Computed values

PBE gives the titanium niobium silicide TiNbSi4 in Amm2, No. 38 a D(E) averaged from about 0.2 eV below to about 0.2 eV above E_F of 0.438 states/eV per atom.

PBE+rVV10L gives the Cu-In-Al compound Cu2InAl3 in Fmm2, No. 42 a D(E) averaged from about 0.2 eV below to about 0.2 eV above E_F of 0.350 states/eV per atom.

PBEsol predicts that a Ga_Al center (next to 1 As and 3 P) in Al2PAs in R3m, No. 160 (1 in 14) has a unit-cell parameter a of 3.940 angstrom, a unit-cell parameter c of 19.31 angstrom, a mean dopant-site bond length (CN = 4) of 2.407 angstrom and a change in cell volume per atom of -0.094 %.

PBEsol gives the (110) surface of SiSn in F-43m (4.3 Å film, hydrogen-capped) a theoretical minimum direct band gap of 1.942 eV.

LDA predicts that Al2InBSb4 in R3m, No. 160 has a D(E) averaged from about 0.2 eV below to about 0.2 eV above E_F of 0.068 states/eV per atom.

LDA gives a sheet of NiBr2 in R-3m (2 layers) an EA of 5.64 eV.

PBEsol predicts that a two-dimensional crystal of tin zirconium platinum sulfide Sn2ZrPtS8 has an enthalpy of formation of -0.65 eV atom⁻¹.

PBEsol predicts that B27 TiSi(001) surface (5.0 Å film) has a D(E) averaged from about 0.2 eV below to about 0.2 eV above E_F of 1.225 states/eV per atom.

r2SCAN predicts that As in Pm-3m, No. 221 has a theoretical bandgap energy of 0.00 eV. Experimentally, As (amorphous) has a band gap of 1.18 eV (300 K).

PBE+D3(BJ) predicts that InGa2As2Bi(11-20) surface in P3m1, No. 156 (8.6 Å film) has an IP of 4.52 eV.

PBEsol predicts that ZrGeO4(100) surface in Cmmm, No. 65 (13.1 Å film) has an IP of 7.77 eV.

PBEsol gives the indium gallium nitride InGaN2 in R3m, No. 160 a theoretical bandgap energy of 0.19 eV. Measurements on In0.5Ga0.5N (alloy, wurtzite, P63mc) find a band gap of 1.75 eV (film, 295 K, optical absorption).